Calculated properties

Within PBEsol, monoclinic CdHgTeSe (Cm, No. 8) is found to have a bulk modulus of 46 GPa. hexagonal Sc$_{2}$SeTe (P6$_{3}$/mmc, No. 194) was studied in LDA, where its volume equals 21.8 Å³/atom. orthorhombic AlB$_{2}$N$_{3}$ (Imm2, No. 44) (+2% biaxial strain in the (010) plane) was studied in r2SCAN, where its longest distance from N to its first shell of neighbours equals 1.674 Å and its strain normal to the (010) plane equals -0.750 %. Within GW (G₀W₀@PBEsol), SbPO4 (Cmcm) is found to have a calculated band gap of 5.44 eV. tetragonal GaAl$_{2}$P$_{3}$ (I$\bar{4}$m2, No. 119) (+2.4% uniaxial strain along [001], other dimensions held) was studied in r2SCAN, where its energy relative to the unstrained cell equals 4.873 meV/atom and its uniaxial stress, positive in tension equals 3.244 GPa. tetragonal Mg$_{2}$CdZnTe$_{4}$ (I$\bar{4}$2m, No. 121) was studied in LC-ωPBE, where its calculated smallest direct gap equals 6.958 eV. Within LDA, GaAl4P2As3 (I-4m2) (+1.5% uniaxial strain along [110]) is found to have a calculated smallest direct gap of 1.398 eV. tetragonal Ti$_{6}$Ga$_{2}$C (P4/mmm, No. 123) was studied in rMS-RPBEl (remark: doubtful: it includes the strain energy of another functional's geometry), where its formation energy equals -0.51 eV/atom. Within rMS-RPBEl, HfTiAl2 (Cmmm) is found to have a density of states within about 0.4 eV of the Fermi level of 0.783 states/eV per atom. Within PET-OMat-S (machine-learned potential), tetragonal LaZrGe (P4/nmm, No. 129) is found to have a shear modulus (Hill average) of 18.31 GPa, a Young's modulus (Hill average) of 49.46 GPa, an elastic constant C11 of 91.87 GPa, an elastic constant C12 of 57.84 GPa, an elastic constant C13 of 35.31 GPa and an elastic constant C33 of 68.82 GPa. Within PBEsol, tetragonal Zr$_{2}$ZnGa (P4/mmm, No. 123) is found to have an elastic constant C13 of 96.41 GPa, an elastic constant C33 of 156.5 GPa, an elastic constant C44 of 88.52 GPa, a Drude plasma energy (mean over directions) of 4.375 eV, a Drude plasma energy (in the basal plane) of 4.966 eV and a Drude plasma energy (along c) of 2.843 eV. Within r2SCAN+SOC, hexagonal HfCuGe (P6$_{3}$mc, No. 186) (on the lattice of HfCuSn) is found to have a density of states within about 0.2 eV of the Fermi level of 0.339 states/eV per atom. Within PET-OMAD-S (machine-learned potential), triclinic AgTeO (P1, No. 1) (-1% biaxial strain in the (001) plane) (remark: doubtful: it relaxed to a cell whose proportions differ from the given one's by over 8%) is found to have a volume of 19.1 Å³/atom. cubic TaWNbRu (F$\bar{4}$3m, No. 216) was studied in PBEsol, where its Poisson's ratio (Hill average) equals 0.302, its longitudinal speed of sound in a polycrystal equals 5.391 km/s, its transverse speed of sound in a polycrystal equals 2.870 km/s and its elastic Debye temperature equals 380.1 K. orthorhombic Zr$_{3}$In (Pmmm, No. 47) was studied in HSE06, where its calculated band gap equals 0.00 eV. orthorhombic SrCuZn$_{2}$Sn (Imm2, No. 44) (on the lattice of SrAuZn2Sn) was studied in r2SCAN, where its density of states within about 0.2 eV of the Fermi level equals 0.456 states/eV per atom, its Drude plasma energy (mean over directions) equals 5.556 eV and its resistivity times mean free path, ρλ (mean over directions) equals 12.61 10⁻¹⁶ Ω m². HgCdC4N4S4 (I-4) (on the lattice of HgZnC4N4S4) was studied in PBEsol, where its static dielectric constant equals 5.8. Within HSE06, rhombohedral NaBiSTe (R3m, No. 160) is found to have a volume of 28.2 Å³/atom. hexagonal lanthanum lutetium oxide (P6$_{3}$/mmc, No. 194) was studied in HSE06, where its volume equals 16.2 Å³/atom. Within HSE06, NiAs-type SnCu (+1% biaxial strain in the (0001) plane) is found to have a volume of 19.2 Å³/atom. Measurements on unstrained SnCu (P63/mmc) find a volume of 19.33 Å³/atom (diffraction). Within PBEsol, tetragonal Cs$_{2}$PbClBr$_{5}$ (I4mm, No. 107) is found to have a bulk modulus of 11 GPa. rhombohedral Mg$_{2}$Zn$_{3}$S$_{2}$Te$_{3}$ (R3m, No. 160) was studied in r2SCAN, where its electron effective mass equals 0.23 m_e. Within rVV10, trigonal Sn$_{3}$S$_{5}$Se (P31m, No. 157) (+0.75% biaxial strain in the (0001) plane) is found to have a volume of 24.4 Å³/atom. tetragonal ZrHf$_{2}$CuN (P4/mmm, No. 123) was studied in PBEsol, where its density of states within about 0.2 eV of the Fermi level equals 0.468 states/eV per atom, its shear modulus (Hill average) equals 94.32 GPa, its Young's modulus (Hill average) equals 238.2 GPa, its elastic constant C11 equals 345.4 GPa, its elastic constant C12 equals 85.91 GPa and its elastic constant C13 equals 75.53 GPa.